rhombohedral FePSe<sub>3</sub> (space group R-3, rhombohedral), -3.6% equibiaxial strain in (0001), other strain components zero by PBE+D3(BJ) (remark: doubtful) -> mean NN distance 2.262 Å, minimum first-shell coordination distance d<sub>min</sub> of P 2.155 Å, first-shell P bond distance (max.) 2.271 Å
CdI2-type PdTe<sub>2</sub> by vdW-DF-cx -> mean density of states in a window of roughly ±0.2 eV centred on E<sub>F</sub> 0.506 states/eV per atom
tetragonal Pb<sub>4</sub>SeTe<sub>3</sub> (space group P4/mmm, tetragonal) by PET-OMat-S (machine-learned potential) -> elastic stiffness c44 9.30 GPa, Poisson's ratio (Voigt–Reuss–Hill average) 0.281, polycrystalline longitudinal sound velocity 2.762 km/s, polycrystalline shear wave velocity 1.525 km/s, elastic-constant Debye temperature T<sub>D</sub> 155.9 K
rutile SnO<sub>2</sub> (space group P4<sub>2</sub>/mnm, tetragonal), +2% equibiaxial strain in (110), other strain components zero by DFT (LDA) -> theoretical minimum direct band gap 0.492 eV; vs experimental value: unstrained SnO2 (P42/mnm): band gap = 3.6 eV (bulk)
antifluorite Ir<sub>2</sub>P by DFT-PBEsol -> mean density of states in a window of roughly ±0.2 eV centred on E<sub>F</sub> 0.303 states/eV per atom, mean Fermi speed 9.796 10⁵ m/s, G<sub>Hill</sub> 104.5 GPa, VRH-averaged elastic modulus E 281.6 GPa, elastic stiffness c11 632.5 GPa, elastic stiffness c12 145.4 GPa
monoclinic Ge<sub>2</sub>SiN<sub>4</sub> (space group P2<sub>1</sub>/m, monoclinic), +2% uniaxial deformation along [100] by HSE06@PBE -> theoretical band gap 4.16 eV
zinc-blende SiGe (space group F-43m, cubic) by DFT-r2SCAN -> theoretical band gap 0.78 eV; vs experimental value: Si0.5Ge0.5 (alloy, amorphous): optical gap = 1.45 eV (film, hydrogenated a-Si,Ge:H, about 50 at.% Ge, glow discharge, Tauc plot)
orthorhombic Sb<sub>3</sub>GaPAs<sub>3</sub> (space group Pmm2, orthorhombic) by DFT-PBEsol -> density 6.114 g/cc, mean NN distance 2.596 Å, cell parameter a 3.981 Å, cell length b 10.99 Å, c-axis lattice parameter 4.289 Å, average distance from the Sb site to its 4 nearest neighbors 2.775 Å
trigonal TaSi<sub>5</sub>C<sub>5</sub>Sn (space group P3, trigonal) by DFT-PBEsol -> mean density of states in a window of roughly ±0.4 eV centred on E<sub>F</sub> 0.230 states/eV per atom
orthorhombic TiMoSi<sub>4</sub> (space group F222, orthorhombic) by DFT-r2SCAN -> mean density of states in a window of roughly ±0.2 eV centred on E<sub>F</sub> 0.315 states/eV per atom
Ga4TeSeS2 (space group Fmm2, No. 42), -1% uniaxial strain along [001] by DFT-r2SCAN -> strain-induced change in total energy 0.308 meV per atom, σ (uniaxial, tension positive) -0.227 GPa
monoclinic GeSi<sub>2</sub>N<sub>4</sub> (space group Pm, monoclinic) by GFN1-xTB (tight binding) -> orientationally averaged effective hole mass (harmonic average) 1.974 mₑ
Sn2Ge7Pb3 (space group P3m1) by DFT-PBE -> ΔH<sub>f</sub> 0.20 eV/atom
hexagonal TiC (space group P6<sub>3</sub>/mmc, hexagonal) by WC -> mean density of states in a window of roughly ±0.2 eV centred on E<sub>F</sub> 0.117 states/eV per atom
cubic CsGeI<sub>3</sub> by DFT-r2SCAN -> V/N 42.4 Å³ per atom; vs experimental value: CsGeI3 (R3m): volume = 42.79 Å³/atom (293 K, diffraction)
orthorhombic NbMo<sub>5</sub> (space group Cmmm, orthorhombic), under biaxial strain of +1% in the (001) plane by DFT-PBEsol -> mean density of states in a window of roughly ±0.2 eV centred on E<sub>F</sub> 0.542 states/eV per atom, strain-induced change in total energy 3.799 meV per atom, ⟨σ<sub>∥</sub>⟩ (tension positive) 4.035 GPa
body-centered cubic Ni by DFT-PBEsol -> mean density of states in a window of roughly ±0.2 eV centred on E<sub>F</sub> 1.673 states/eV per atom, mean Fermi speed 2.652 10⁵ m/s, spin polarization around the Fermi energy -62.44 %, maximum local spin moment 0.551 μB; vs experimental value: Ni (Fm-3m): ordered moment = 0.62 μB (for Ni, neutron scattering)
TaNbN2 (space group Cm) by DFT (LDA) -> mean density of states in a window of roughly ±0.4 eV centred on E<sub>F</sub> 0.098 states/eV per atom
InGaPSb (space group Pm) by DFT-PBEsol (remark: doubtful: it includes the strain energy of another functional's geometry) -> energy difference ΔE with respect to the Pmm2 ordered configuration 8.185 meV per atom
tetragonal perovskite KNbO<sub>3</sub> by GW (G₀W₀@PBE) -> theoretical minimum direct band gap 3.748 eV
Ba2AlTaO6 (space group Fm-3m) by r2SCAN+rVV10 (remark: without LO-TO splitting) -> highest phonon wavenumber at q = 0 (without LO–TO splitting) 791 1/cm
NbMoSe3Te (space group P3m1) by DFT (LDA) -> magnetic moment 0.00 μB/atom
rhombohedral ScLuO<sub>3</sub> (space group R-3c, rhombohedral) by DFT-PBEsol -> ΔH<sub>f</sub> -3.49 eV/atom
gamma-GaSe (space group R3m), -0.75% biaxial strain in the (0001) plane by MACE-MPA-0+D3(BJ) (machine-learned potential) -> lowest ω<sub>opt</sub>(Γ) (< 0 if imaginary) 58.29 1/cm
rhombohedral GaAl<sub>6</sub>N<sub>7</sub> (space group R3m, rhombohedral), under biaxial strain of +1% in the (0001) plane by DFT-PBEsol -> cell parameter a 3.139 Å, c-axis lattice parameter 53.08 Å, density 3.626 g/cc, mean NN distance 1.901 Å, minimum first-shell coordination distance d<sub>min</sub> of N 1.889 Å, first-shell N bond distance (max.) 1.957 Å
InI, sheet by DFT-PBEsol -> orientationally averaged effective hole mass (harmonic average) 0.237 mₑ
trigonal Ge<sub>2</sub>SbGaTe<sub>5</sub> (space group P3m1, trigonal), under biaxial strain of +1.2% in the (0001) plane by rev-vdW-DF2 -> V/N 28.7 Å³ per atom
orthorhombic CdZnSnO<sub>4</sub> (space group Pmc2<sub>1</sub>, orthorhombic), at a pressure of 8 GPa by PW91 -> V/N 11.7 Å³ per atom
ZnGeN2 (space group R3m), +1% uniaxial strain along [0001] by DFT-PBE -> strain-induced change in total energy 0.957 meV per atom, σ (uniaxial, tension positive) 2.522 GPa
cubic Tl (space group Fm-3m, cubic) by DFT (LDA) -> mean density of states in a window of roughly ±0.2 eV centred on E<sub>F</sub> 0.515 states/eV per atom, mean Fermi speed 12.03 10⁵ m/s
orthorhombic ZrTi<sub>3</sub>Si<sub>4</sub> (space group Pmmm, orthorhombic) by DFT-PBE (remark: doubtful: it includes the strain energy of another functional's geometry) -> ΔH<sub>f</sub> -0.49 eV/atom
monoclinic VCrSe<sub>2</sub> (space group C2/m, monoclinic) by DFT-PBEsol -> mean density of states in a window of roughly ±0.4 eV centred on E<sub>F</sub> 0.666 states/eV per atom, maximum local spin moment 3.184 μB